DFT results

Crystal  Symmetry  Functional  Result  measured
SrMnCl4  P21/c  r2SCAN+U  largest site-resolved magnetic moment 4.48 Bohr magnetons; μ_0M_s 0.00 T; energy change from FM to the most stable non-FM ordering -14 meV per magnetic atom  -
La₂Ni₂O₅  C2/c  r2SCAN  largest site-resolved magnetic moment 1.53 Bohr magnetons; μ_0M_s 0.00 T; energy change from FM to the most stable non-FM ordering -38 meV per magnetic atom  -
Co₂Ga₅Ge  C2/m  r2SCAN  largest site-resolved magnetic moment 0.16 Bohr magnetons; μ_0M_s 0.03 T; Fermi-level spin polarization magnitude 14 %; energy change from FM to the most stable non-FM ordering 0.0 meV per magnetic atom  -
Sr₂TiReO₆  P4/nbm  r2SCAN  largest site-resolved magnetic moment 1.12 Bohr magnetons; μ_0M_s 0.00 T; energy change from FM to the most stable non-FM ordering -365 meV per magnetic atom  -
La₂AgTl  P4/mmm  r2SCAN  largest site-resolved magnetic moment 0.15 Bohr magnetons; μ_0M_s 0.06 T; Fermi-level spin polarization magnitude 18 %; energy change from FM to the most stable non-FM ordering 11.6 meV per magnetic atom  -
BaPb₂NiO₆  P-31m  PBE  largest site-resolved magnetic moment 1.51 Bohr magnetons; μ_0M_s 0.00 T; energy change from FM to the most stable non-FM ordering -6 meV per magnetic atom  -
MnCo₂Te  Fm-3m  r2SCAN  largest site-resolved magnetic moment 3.79 Bohr magnetons; μ_0M_s 1.43 T; Fermi-level spin polarization magnitude 40 %; energy change from FM to the most stable non-FM ordering 192 meV per magnetic atom  -
AgIrF6  P42/mcm  r2SCAN  largest site-resolved magnetic moment 0.89 Bohr magnetons; μ_0M_s 0.00 T; energy change from FM to the most stable non-FM ordering -1 meV per magnetic atom  -
2H-AgNiO2  P63/mmc  r2SCAN  largest site-resolved magnetic moment 0.98 Bohr magnetons; μ_0M_s 0.26 T; Fermi-level spin polarization magnitude 100 %; energy change from FM to the most stable non-FM ordering 14 meV per magnetic atom  AgNiO2 (2H hexagonal, charge-ordered sqrt3 x sqrt3 cell, P6322): ordered moment 1.522 μB (for Ni, 4 K, neutron powder diffraction)
Fe₅Pd₃B  P-62m  PBE  largest site-resolved magnetic moment 2.77 Bohr magnetons; μ_0M_s 0.00 T; Fermi-level spin polarization magnitude 0.0 %; energy change from FM to the most stable non-FM ordering -13 meV per magnetic atom  -
KAcFe₂O₆  Fm-3m  r2SCAN+U  largest site-resolved magnetic moment 3.52 Bohr magnetons; μ_0M_s 0.80 T; Fermi-level spin polarization magnitude 63 %; energy change from FM to the most stable non-FM ordering 29 meV per magnetic atom  -
CrBO3  Pnma  r2SCAN+U  largest site-resolved magnetic moment 2.44 Bohr magnetons; μ_0M_s 0.00 T; energy change from FM to the most stable non-FM ordering -1 meV per magnetic atom  -